formula, symmetry, system, observed, functional, result
antiperovskite Ni₃InN, -, "(100)-oriented surface, no spin", -, r2SCAN meta-GGA, surface energy 1.29 J/m²
strontium zinc oxide, #62, -, -, "the study of doping limits (r2SCAN, against HSE06's band edges)", n-type doping limit below the conduction-band bottom 0.13 eV; p-type doping limit above the valence-band top 0.34 eV
Li₃FeHP₂O₈, #2, -, -, r2SCAN+U, volume 9.5 Å³ per atom
Nb5Mo5Si6, Cm, (31-1) surface, -, r2SCAN meta-GGA, surface energy 2.52 J/m²
TiMo, Pm-3m, -, -, r2SCAN meta-GGA, volume 15.7 Å³ per atom
boron carbide, #8, -, -, r2SCAN meta-GGA, "hole mass in the heaviest direction 1.27 mₑ; holes' distance to the next band at their edge 1.27 eV; holes' least distance to the next band, among the states near their edge 1.15 eV; distance from the holes' edge to the other spin's 0.00 eV"
rubidium yttrium oxide (Rb₃YO₃), #12, (021)-oriented surface, -, r2SCAN meta-GGA, surface energy 0.32 J/m²
RuIn₃₂As₇P₂₄, #1, (110)-oriented surface, -, r2SCAN+rVV10, surface energy 0.78 J/m²
Sn₂As₂Te₅, #164, neutral tellurium-site vacancy (V_{Te}), -, r2SCAN+rVV10, change of the net moment by a vacancy 0.00 μB
yttrium silver selenide (Y₂AgSe), #63, neutral silver-site vacancy (V_{Ag}), -, r2SCAN+rVV10, change of the net moment by a vacancy 0.00 μB
diopside (calcium magnesium metasilicate), -, -, "formation enthalpy -3202 kJ/mol (powder, 298.15 K, mean of solution-calorimetry and phase-equilibrium determinations)", r2SCAN meta-GGA, formation energy -3.19 eV per atom
intermetallic Mn₄Co₃, #148, "neutral manganese-site vacancy (V_{Mn}), Mn-rich", -, r2SCAN meta-GGA, formation energy 2.85 eV